When W2ReMoSe8 in P-6m2, #187 (1/1 superlattice) is calculated with DFT (PBE), the magnetization M is 0.03 μB/atom.

We ran DFT (PBEsol) on Mn2CoNiSi2 in P-3m1, #164 (2/2 superlattice) and found that its magnetization M is 0.79 μB/atom.

As measured, FeMnB2 (alloy, Pnma) has a saturation moment per atom of 0.6816 μB (magnetometry). We ran DFT (PBE) on FeMnB2 in Pmc2_1, #26 and found that its magnetization M is 0.79 μB/atom.

In the lab, Fe0.333Co0.333Ni0.333 (alloy, Fm-3m) shows a saturation moment per atom of 1.702 μB (5 K, SQUID magnetometry). We ran DFT-LDA on FeCoNi in P3m1, #156 and found that its magnetization M is 1.57 μB/atom.